Simulation summary

| crystal | symmetry | case | lab value | functional | remark | result |
|---|---|---|---|---|---|---|
| wurtzite GaP | P63mc | - | GaP (F-43m): highest zone-centre phonon 364.8 cm⁻¹ (far-infrared ellipsometry) | MACE-MPA-0 (machine-learned potential) | without LO-TO splitting | top optical phonon 349 cm⁻¹ |
| GaIn3S6 | R3, rhombohedral | - | - | PET-OMAD-S+D3(BJ) (machine-learned potential) | - | volume 20.4 Å³ per atom |
| NbWMo2Se8 | Pmm2 | - | - | GFN1-xTB (tight binding) | - | volume 18.9 Å³ per atom |
| NbSe2TaTe2 | P-6m2, hexagonal | - | - | PBE | doubtful: it includes the strain energy of another functional's geometry | energy of formation -0.54 eV per atom |
| CdMgS3Zn | P3m1, trigonal | - | - | mBJ | doubtful | hole mass (harmonic mean over directions) 0.769 m_e |
| NbW2MoS8 | Pmm2 | +3% biaxial strain in the (010) plane | - | r2SCAN+D3(BJ) | - | lattice constant a 3.309 Å; lattice constant b 12.09 Å; lattice constant c 5.735 Å; density 5.882 g/cm³; mean distance to the nearest neighbour 2.433 Å; shortest distance from S to its first shell of neighbours 2.420 Å |
| zinc-blende GeSn | - | - | - | revPBE | without LO-TO splitting | top optical phonon 214 cm⁻¹ |
| F8GePb2Sn | P4mm, tetragonal | - | - | r2SCAN+rVV10 | - | volume 15.0 Å³ per atom |